HSE06@PBE gives 3C-GaP (pressure: 1.5 GPa) a calculated band gap Eg of 2.22 eV. In experiments on GaP (F-43m) at ambient pressure, the band gap is 2.24 eV (300 K).
HSE06@PBE gives InBPSb [P3m1] a calculated band gap Eg of 0.81 eV.
LDA predicts that sodium phosphide (NaP3) [R-3m] has a calculated band gap Eg of 0.44 eV.
GW (G0W0 from PBE) predicts that B3 BeTe (-0.8% equibiaxial strain in (001)) has a calculated band gap Eg of 2.67 eV. As measured, unstrained BeTe (F-43m) has a band gap of 2.8 eV.
PBEsol gives InPd intermetallic [Pm-3m] a calculated band gap Eg of 0.00 eV. In experiments on it, the band gap is 0 eV (B2, a metal, no gap).
PBEsol gives GaAl2P2As [P3m1] (on the lattice of InAl2P2As) a calculated band gap Eg of 1.17 eV.
LDA predicts that AgAl3 intermetallic [Pm-3m] has a calculated band gap Eg of 0.00 eV.
HSE06@PBE predicts that CaCN2 [R-3m] (pressure: 10 GPa) has a calculated band gap Eg of 5.12 eV.
LDA (VWN) predicts that rhombohedral LaAlO3 [R-3c] (at 8 GPa) has a calculated band gap Eg of 3.89 eV. In experiments on LaAlO3 (R-3c) at ambient pressure, the band gap is 5.6 eV (single crystal, optical measurement).
HSE06@PBE predicts that ordered Ge0.375Si0.625 [P-4m2] has a calculated band gap Eg of 1.02 eV.
r²SCAN gives NbIrCo2 intermetallic [P4/mmm] a calculated band gap Eg of 0.00 eV.
HSE06+D3(BJ) gives B1 NaCl a calculated band gap Eg of 6.56 eV. Experimentally, it has a band gap of 8.9 eV.